| Compound | Space group | System | Theory | Volume [Å3/atom] | lab value |
|---|---|---|---|---|---|
| NbZrHf2O8 | Amm2 | - | PBEsol | 10.8 | - |
| 3R-WS2 | R3m | - | r²SCAN+rVV10 | 18.1 | volume 17.74 Å³/atom (diffraction) |
| Fe3V3C4 | Amm2 | - | PBE | 9.2 | - |
| ZnGeN2 | R-3m | +0.5% isotropic strain within the (10-10) plane | PBEsol | 9.6 | unstrained ZnGeN2 (Pna21): volume 11.40 Å³/atom (diffraction) |
| ordered W0.5Mo0.5Ge0.5Si1.5 | P4mm | +2.4% isotropic strain within the (001) plane | PET-MAD-S 1.6 (machine-learned potential) | 14.3 | - |
| V2Ti3N5 | R-3m | - | PBEsol | 9.0 | - |
| Ta2NbC3 | P-3m1 | - | PBE | 11.2 | - |
| ordered Si0.5Ge0.5 | P-6m2 | -1% strain applied along the [11-20] axis | PBEsol | 21.1 | - |
| ThWB4 | Cmmm | - | r2SCAN | 11.4 | - |
| InCu2ScO4 | C2/m | -1.5% strain applied along the [001] axis | PET-OMAD-S+D3(BJ) (machine-learned potential) | 12.8 | - |
| NaCl-type LaS | - | at p = 1.5 GPa | PET-OMAD-S (machine-learned potential) | 24.3 | LaS (Fm-3m) at ambient pressure: volume 24.24 Å³/atom (diffraction) |
| α-quartz GeO2 | P3221 | -0.75% strain applied along the [1-100] axis | WC | 13.2 | unstrained GeO2 (P3221): volume 13.53 Å³/atom (diffraction) |